PET-OMat-S (machine-learned potential) gives RhVGe (No. 216) a mean atomic volume of 16.2 Å^3/atom.
LAK gives AuSbSe2 (R-3m) a mean atomic volume of 25.1 Å^3/atom.
PET-MAD-S 1.6+D3(BJ) (machine-learned potential) predicts that aluminium antimonide (AlSb) has a lattice thermal conductivity at 300 K, averaged over x, y and z of 44.91 W/(m·K) and an average lattice thermal conductivity of the isotopically pure crystal at 300 K of 45.95 W/(m·K). As measured, AlSb (F-43m) has a thermal conductivity of 60 W/(m K) (sphalerite, 300 K).
TM gives BaRu2Sb2 (I4/mmm) a mean atomic volume of 23.4 Å^3/atom.
PBEsol gives In₂ZnLa₃ (No. 123) (remark: without LO-TO splitting) a highest Γ-point phonon frequency of 119 1/cm.
r2SCAN gives Pt₂Ti₂GeSi (No. 115) (+1.2% isotropic strain within the (001) plane) an energy relative to the unstrained structure of 3.153 meV/atom and an average in-plane normal stress (+ tensile, − compressive) of 2.522 GPa.
r²SCAN+rVV10 predicts that ZnMo (No. 11) has a near-Fermi-level density of states (DOS, window half-width ≈ 0.2 eV) of 0.409 states/eV per atom and a mean magnitude of the group velocity on the Fermi surface of 4.441 10⁵ m/s.
PBEsol predicts that cubic scandium mononitride (-3% isotropic strain within the (110) plane) has a mean atomic volume of 10.6 Å^3/atom. Experiment gives unstrained ScN (Fm-3m) a volume of 11.39 Å³/atom (diffraction).
PBEsol gives AlGa₂N₂P (No. 8) a cell length a of 11.21 Å, a b-axis length of 3.366 Å, a c lattice constant of 4.737 Å, a ρ of 4.595 g/cm3, an average distance from each atom to its closest neighbor of 1.997 Å and a β angle of the conventional unit cell of 114.3 deg.
PET-MAD-S 1.6 (machine-learned potential) gives AuCs₂Br (No. 225) a formation energy of -1.23 eV atom⁻¹.
HISS gives NbTaAsSb (No. 7) a mean atomic volume of 18.9 Å^3/atom.
AM05 predicts that VRh2Ni (P4/mmm) (on the lattice of TiRh2Ni) has a net spin moment of 0.00 Bohr magnetons per atom.